DFT results

When wurtzite CuI (P63mc) is calculated with PBE+D3(BJ), the average volume per atom is 27 Å³/atom. In the lab, CuI (P63mc) shows a volume of 28.51 Å³/atom (diffraction). We ran DFT-PBEsol on NaTi$_2$CP (#99) and found that its average volume per atom is 19 Å³/atom. We ran SevenNet-0+D3(BJ) (machine-learned potential) on hexagonal CdSe ((0001) in-plane biaxial strain of -0.75%) and found that its average volume per atom is 29 Å³/atom. In experiments on unstrained CdSe (P63mc), the volume is 28.05 Å³/atom (diffraction). When InGa$_3$Al$_2$N$_6$ (#8) is calculated with PET-MAD-S 1.6 (machine-learned potential), the average volume per atom is 12 Å³/atom. We ran PET-OMAD-S (machine-learned potential) on Li (Fm-3m) and found that its average volume per atom is 20 Å³/atom. Measurements on it find a volume of 21.35 Å³/atom (diffraction). We ran SevenNet-0 (machine-learned potential) on CuCdGa4Bi4 (C222) (at 4.5 GPa) and found that its average volume per atom is 24 Å³/atom. We ran PBE+D3(BJ) on BiSbTe$_3$ (#160) (ordering with R3m symmetry, 50% of pairs unlike) and found that its average volume per atom is 33 Å³/atom. When NbTiSe3Te (P3m1) (-1.5% biaxial strain in the (0001) plane) is calculated with r2SCAN+rVV10, the average volume per atom is 23 Å³/atom. When ordered Cd$_{0.5}$Hg$_{0.5}$Br$_2$ (#115) ((001) in-plane biaxial strain of +0.75%) is calculated with PBE+D3(BJ), the average volume per atom is 33 Å³/atom. We ran DFT-PBEsol on ZrSiO$_4$ (#65) (under 12 GPa) and found that its average volume per atom is 10 Å³/atom. In the lab, ZrSiO4 (I41/amd) at ambient pressure shows a volume of 10.94 Å³/atom (diffraction). When Ag6InSn (Pmm2) (+1.5% biaxial strain in the (100) plane) is calculated with r2SCAN+D3(BJ)+SOC, the average volume per atom is 19 Å³/atom. We ran PET-OMat-S (machine-learned potential) on Li$_6$CSe (#187) (under 12 GPa) and found that its average volume per atom is 11 Å³/atom. When As$_3$Ga$_3$N$_4$Sb$_2$ (#156) is calculated with rVV10, the average volume per atom is 18 Å³/atom. We ran Stillinger-Weber (force field) on CdHgZnS$_3$ (#8) and found that its average volume per atom is 23 Å³/atom. We ran DFT (LDA) on GeSc$_2$Se$_2$Te$_2$ (#119) and found that its average volume per atom is 24 Å³/atom. When Ga$_2$LuAlO$_6$ (#146) (+2% axial strain in the [0001] direction) is calculated with SevenNet-l3i5 (machine-learned potential), the average volume per atom is 11 Å³/atom. We ran DFT-PBE on skutterudite CoAs$_3$ (#204) and found that its average volume per atom is 18 Å³/atom. Experimentally, CoAs3 (Im-3) has a volume of 17.26 Å³/atom (diffraction). When NbZr$_3$O$_8$ (#115) (under 3 GPa) is calculated with SevenNet-0 (machine-learned potential), the average volume per atom is 11 Å³/atom. We ran PET-OMat-S (machine-learned potential) on dyscrasite (Ag$_3$Sb) (#25) and found that its average volume per atom is 20 Å³/atom. As measured, it has a volume of 18.69 Å³/atom (diffraction). When Sr2TeCl2 (Ibam) is calculated with DFT-PBE, the average volume per atom is 41 Å³/atom. When TaNbC (#156) is calculated with PET-OMAD-S (machine-learned potential), the average volume per atom is 14 Å³/atom. We ran PBE+D3(BJ) on SnO$_2$ (#180) and found that its average volume per atom is 23 Å³/atom. In the lab, SnO2 (P42/mnm) shows a volume of 11.91 Å³/atom (diffraction). When Zn$_3$Bi$_2$ (#224) (under 6 GPa) is calculated with DFT-PBEsol, the average volume per atom is 24 Å³/atom. We ran MACE-MPA-0+D3(BJ) (machine-learned potential) on Na2ZnGeO4 (C2221) and found that its average volume per atom is 14 Å³/atom. Measurements on Na2ZnGeO4 (Pc) find a volume of 13.26 Å³/atom (diffraction). We ran DFT (LDA) on SnZnO2 (P4/nmm) and found that its average volume per atom is 14 Å³/atom. When AlB$_5$P$_6$ (#8) is calculated with SevenNet-l3i5 (machine-learned potential), the average volume per atom is 13 Å³/atom. We ran DFT-PBE on wurtzite ZnTe (-2% axial strain in the [0001] direction) and found that its average volume per atom is 30 Å³/atom. In the lab, unstrained ZnTe (P63mc) shows a volume of 27.59 Å³/atom (diffraction). We ran PET-OMat-S (machine-learned potential) on alpha-Zr (#194) (+1% axial strain in the [11$\bar{2}$0] direction) and found that its average volume per atom is 23 Å³/atom. When unstrained Zr (P63/mmc) is measured, the volume is 23.28 Å³/atom (diffraction). When GeBi$_2$S$_2$Te$_2$ (#160) is calculated with rVV10, the average volume per atom is 29 Å³/atom. We ran optB88-vdW on HfZrTiTe$_6$ (#156) and found that its average volume per atom is 31 Å³/atom. When CsCl-type VMn ((001) in-plane biaxial strain of -3%) is calculated with PET-OMat-S (machine-learned potential), the average volume per atom is 11 Å³/atom. Experimentally, unstrained VMn (Pm-3m) has a volume of 12.19 Å³/atom (diffraction). We ran LAK on MoWO6 (P4mm) and found that its average volume per atom is 14 Å³/atom.